Formula	Symmetry	Case	Theory	Remark	Result	lab value
Sr2PbO4	Pbam, orthorhombic	-	a calculation of effective masses (r²SCAN on HSE06's structure, without spin-orbit coupling)	-	effective hole mass mh* along the direction of smallest mass 2.48 m_e; maximum eigenvalue of the hole effective-mass tensor 6.90 m_e; energy separation to the next band at the valence band maximum 0.11 eV; min[E_CB2(k) − E_CB1(k)] for k near the CBM (r2SCAN) 1.03 eV; minimum energy spacing between the highest and second-highest valence bands near the band edge 0.00 eV	-
LiIr3	Imm2, orthorhombic	-	PBEsol with the coupling to phonons	-	electronic specific heat coefficient γ 9.39 mJ/(mol K²)	-
Li12Cd3Al3Sn2	R3m, rhombohedral	-	r2SCAN meta-GGA	-	ΔEf -0.3 eV/atom	-
Pd2CuH3	Imm2, orthorhombic	-	r2SCAN meta-GGA	-	ΔEf 0.0 eV/atom	-
TaOBr2	Pmmn, orthorhombic	-	r²SCAN+rVV10	-	V/N 23 Å³/atom	-
Th3P4-type Pa3As4	-	-	r2SCAN meta-GGA	-	ΔEf -1.2 eV/atom	-
Ta3B4	Immm, orthorhombic	-	r2SCAN meta-GGA	-	current spin polarisation (positive for majority spin) 0.0 %; smallest unscreened plasma frequency for any polarisation direction 5.60 eV; maximum directional plasma frequency ωp,max 6.60 eV; mean ρλ 10.8 10⁻¹⁶ Ω m²; ρ × λ (best axis) 8.9 10⁻¹⁶ Ω m²; resistivity–mean free path product along the least favorable axis 13.0 10⁻¹⁶ Ω m²	-
BiScS3	Pnma, orthorhombic	temperature: 200	Boltzmann equation in PET-MAD, on a structure that the potential relaxed and DFT didn't	-	average lattice thermal conductivity at 200 K from the Boltzmann transport equation with a machine-learned potential 1.15 W/(m K); largest principal value of the lattice thermal conductivity tensor at 200 K (machine learning interatomic potential, phonon BTE) 1.16 W/(m K); lowest principal lattice thermal conductivity (LTC) at 200 K from a phonon BTE calculation with a machine learning potential (MLP) 1.14 W/(m K); ratio of κL along the most conductive direction to that along the least conductive at 200 K (Boltzmann transport, ML interatomic potential) 1.02; MLIP-BTE average κ_lat at 200 K with no isotope scattering 1.15 W/(m K); average phonon linewidth-to-frequency ratio at 200 K from the Boltzmann transport equation with a machine-learned interatomic potential 5.6 %	-
YRuSn2	Cmcm	-	DFT (PBEsol)	-	magnetic moment 0.0 Bohr magnetons per atom	-
TiO2	Pmmn	-	r²SCAN+rVV10	-	wavenumber of the lowest optical phonon at the Γ point 107 cm-1; highest Γ-point phonon frequency including LO–TO splitting 923 cm-1; lowest principal value of static εr 6.47	-
TmAg2AsS4	P2, monoclinic	gap: HSE06, wavelength: 589, thickness: 500	PBE with independent particles and HSE06's gap, where absorption reaches 1 per μm	by direct transitions alone, 0.96 eV above the indirect gap	photon energy at α = 1 × 10⁴ cm⁻¹ 2.24 eV	-
CaMn2Bi2	P21/m, monoclinic	-	r²SCAN, averaged at 300 K	-	direction-averaged hole mass 0.50 m_e	-
1T-TiTe2	P-3m1, trigonal	-	r²SCAN+D4	-	calculated energy gap 0.0 eV	band gap 0 eV (metallic, no gap)
Li2ZrN2	P-3m1, trigonal	-	r2SCAN meta-GGA	-	average electron effective mass 0.83 m_e	-
BaSnS2	Cc, monoclinic	-	DD-RSH-CAM with spin-orbit coupling	-	calculated energy gap 2.5 eV	BaSnS2 (monoclinic, P21/c): band gap 2.4 eV
defect chalcopyrite HgGa2Te4	I-4	-	r²SCAN, of the electrons alone, at long wavelengths	-	birefringence δ 0.034; refractive index (RI) 3.170	-